{"formula": "Mo3TiN4", "sg": "P-3m1", "xc": "LDA", "cell volume per atom [Å3/atom]": 9.6}
{"formula": "Be2RbBO3F2", "sg": "R32", "case": "constrained to the KBe2BO3F2 lattice", "xc": "AM05", "remark": "doubtful", "orientationally averaged effective hole mass (harmonic average) [m_0]": 2.524}
{"formula": "V2TiRuO8", "sg": "Cm", "xc": "MACE-MPA-0 (machine-learned potential)", "cell volume per atom [Å3/atom]": 12.3}
{"formula": "SnTiSe4", "sg": "P-3m1", "case": "biaxial ε∥ = +1.5%, (0001) plane", "xc": "PBE+D3(BJ)", "strain perpendicular to the (0001) plane [%]": -1.252}
{"formula": "Al2NP", "sg": "P3m1", "case": "-1% biaxial strain in the (0001) plane", "xc": "PET-MAD-S 1.6 (machine-learned potential)", "remark": "without LO-TO splitting", "highest Γ-point phonon frequency [cm-1]": 671}
{"formula": "hexagonal zinc telluride", "sg": "P6_3mc", "xc": "PBE", "theoretical min. direct gap [eV]": 1.369, "measured": "ZnTe (P63mc): band gap = 2.3 eV (nanostructure, micro-photoluminescence of single nanowires at room temperature)"}
{"formula": "AgKO2", "sg": "Cmcm", "xc": "PBEsol", "cell volume per atom [Å3/atom]": 18.7}
{"formula": "ZnCd2NiMg2", "sg": "F222", "xc": "SCAN", "remark": "doubtful: it includes the strain energy of another functional's geometry", "ΔHf [eV atom⁻¹]": -0.14}
{"formula": "CuGaO2 (copper gallium oxide)", "sg": "P4mm", "xc": "WC", "density of states within about 0.2 eV of the Fermi energy [states/eV per atom]": 0.350}
{"formula": "MnCd4Se5", "sg": "R3m", "xc": "PBEsol", "largest local magnetic moment (spin contribution) [μ_B]": 4.288}
{"formula": "Heusler SnFe2Ti", "case": "-1.5% biaxial strain parallel to (001), zero out-of-plane strain", "xc": "PET-OMAD-S (machine-learned potential)", "strain energy [meV/atom]": 8.743, "average in-plane stress (tensile positive) [GPa]": -7.297}
{"formula": "chalcopyrite cadmium germanium arsenide", "case": "biaxial ε∥ = +1.5%, (001) plane", "xc": "rev-vdW-DF2", "strain energy [meV/atom]": 2.367, "average in-plane stress (tensile positive) [GPa]": 0.985}
{"formula": "Ni5CoFeMn", "sg": "Pmm2", "case": "biaxial ε∥ = -0.5%, (001) plane", "xc": "MEAM (force field)", "cell volume per atom [Å3/atom]": 11.2}
{"formula": "PtNiSm2O6", "sg": "P2_1/c", "xc": "PBE+U", "ΔHf [eV atom⁻¹]": -2.54}
{"formula": "Hf2TiO6", "sg": "C222", "case": "+2.4% shear, axes [100] and [010]", "xc": "PBEsol", "strain energy [meV/atom]": 0.678, "shearing stress [GPa]": 0.401}
{"formula": "KLaTi2O6", "sg": "Amm2", "xc": "LDA", "remark": "doubtful", "polycrystalline shear wave velocity [km/s]": 4.671, "elastic-constant Debye temperature TD [K]": 685.3}
{"formula": "Co2IrTiSi4", "sg": "Pm", "xc": "SCAN", "density of states within about 0.2 eV of the Fermi energy [states/eV per atom]": 0.656}
{"formula": "PbSb2Te4", "case": "sheet", "xc": "r2SCAN", "VBM depth below vacuum [eV]": 5.28}
{"formula": "Bi2O2Se (bismuth oxyselenide)", "sg": "I4/mmm", "case": "pressure: 1.5 GPa", "xc": "PBEsol", "theoretical band gap [eV]": 0.37}
{"formula": "CaMgAsI", "sg": "Pmm2", "xc": "LDA", "theoretical band gap [eV]": 0.94}
{"formula": "InAlNa2Si4O12", "sg": "C2", "case": "biaxial ε∥ = +1.2%, (001) plane", "xc": "PBE", "a [angstrom]": 9.924, "lattice constant b [angstrom]": 9.050, "unit-cell parameter c [angstrom]": 5.378, "mass per unit volume [g/cc]": 3.570, "average distance from each atom to its closest neighbor [angstrom]": 1.748, "shortest center-to-vertex distance in the Si coordination polyhedron [angstrom]": 1.603}
{"formula": "Ga4InPSb4", "sg": "R3m", "xc": "PET-OMat-S (machine-learned potential)", "elastic stiffness constant C44 [GPa]": 23.47, "Voigt-Reuss-Hill Poisson ratio ν_VRH": 0.264, "Vickers hardness predicted by an empirical model [GPa]": 3.794, "longitudinal wave speed cL in a polycrystal [km/s]": 3.901, "polycrystalline shear wave velocity [km/s]": 2.211, "elastic-constant Debye temperature TD [K]": 237.0}
{"formula": "MoHfO5", "sg": "Pm", "case": "-3% strain applied along the [100] axis", "xc": "PBE", "remark": "doubtful", "me* [m_0]": 1.14}
{"formula": "PdPtSi2", "sg": "P2_1/m", "xc": "SevenNet-l3i5 (machine-learned potential)", "ΔHf [eV atom⁻¹]": -0.61}
{"formula": "Cd2MgSe3", "sg": "P2_1", "case": "+0.5% strain applied along the [010] axis", "xc": "mBJ", "orientationally averaged effective hole mass (harmonic average) [m_0]": 0.594}
{"formula": "InGa3SeS3", "sg": "P3m1", "xc": "PBE+D3(BJ)", "a [angstrom]": 3.703, "unit-cell parameter c [angstrom]": 15.79, "mass per unit volume [g/cc]": 4.419, "average distance from each atom to its closest neighbor [angstrom]": 2.426, "shortest center-to-vertex distance in the In coordination polyhedron [angstrom]": 2.497, "maximum first-shell bond length around indium [angstrom]": 2.619}
{"formula": "BAl5N5As", "sg": "P3m1", "xc": "LDA", "remark": "doubtful", "density of states within about 0.4 eV of the Fermi energy [states/eV per atom]": 0.083}
{"formula": "Nb6SiAs", "sg": "Pm-3", "xc": "r2SCAN", "density of states within about 0.2 eV of the Fermi energy [states/eV per atom]": 0.932}
{"formula": "BaZnF4 (barium zinc fluoride)", "sg": "Cmc2_1", "xc": "PET-MAD-S 1.6 (machine-learned potential)", "ΔHf [eV atom⁻¹]": -3.45}
{"formula": "AlCu2Ag2", "sg": "R3m", "case": "biaxial ε∥ = +0.8%, (0001) plane", "xc": "PBEsol", "density of states within about 0.2 eV of the Fermi energy [states/eV per atom]": 0.303, "strain energy [meV/atom]": 1.111, "average in-plane stress (tensile positive) [GPa]": 1.678}
{"formula": "WTiO5", "sg": "Amm2", "xc": "MACE-MPA-0 (machine-learned potential)", "lowest Γ-point phonon frequency excluding acoustic modes (imaginary reported as negative) [cm-1]": -364.2}
{"formula": "rutile tin dioxide", "case": "+1.5% shear, axes [100] and [001]", "xc": "LDA", "remark": "doubtful: it includes the strain energy of another functional's geometry", "strain energy [meV/atom]": 0.664}